| Formula | Symmetry | Case | Functional | Remark | Result | measured |
|---|---|---|---|---|---|---|
| ZnSbI | Cmcm, no. 63 | - | HSE06+D3(BJ) | - | computed smallest direct gap 1.176 eV; reciprocal of the direction-averaged inverse hole effective mass 0.274 m₀ | - |
| AlPO₂S₂ | P1, no. 1 | - | PBEsol | - | min. optical phonon freq. at Γ (imag. as negative) 97.24 cm-1 | - |
| Mg2Zn2S3Te | Amm2 | -1.2% uniaxial strain along [010] | r2SCAN | without LO-TO splitting | ω_max(Γ) 389 cm-1 | - |
| Pt₂Cu₅Fe | I4/mmm, no. 139 | - | MACE-MPA-0 (machine-learned potential) | not the ground state | Debye temperature (elastic) 304.9 K | - |
| MgCu2SiS4 | I-42m | - | PET-OMAD-S (machine-learned potential) | - | C44 39.75 GPa; Poisson's ratio (Voigt–Reuss–Hill average) 0.340; polycrystalline longitudinal sound velocity 5.839 km/s; transverse wave speed c_T in a polycrystalline solid 2.875 km/s; Debye temperature (elastic) 365.1 K | - |
| ZrTiO4Br4 | C2 | - | r²SCAN+D3(BJ) | - | reciprocal of the direction-averaged inverse hole effective mass 1.469 m₀ | - |
| chalcopyrite zinc germanium diphosphide | - | - | PBEsol | - | min. optical phonon freq. at Γ (imag. as negative) 92.65 cm-1; lattice thermal conductivity (κ_xx + κ_yy + κ_zz)/3 at 300 K 39.90 W/mK; phonon thermal conductivity κ_ph in the plane normal to c at 300 K 39.05 W/mK; κ_L,c(300 K) 41.62 W/mK; directionally averaged lattice thermal conductivity at 300 K without isotope scattering 44.36 W/mK | thermal conductivity 0.35 W/(cm K) (chalcopyrite, single crystal), thermal conductivity 35 W/(m K) (in the basal plane, 300 K), thermal conductivity 36 W/(m K) (chalcopyrite, single crystal, along c) |
| AlGa₂YN₄ | Pm, no. 6 | - | SevenNet-l3i5 (machine-learned potential) | - | volume per atom 13.0 A^3/atom | - |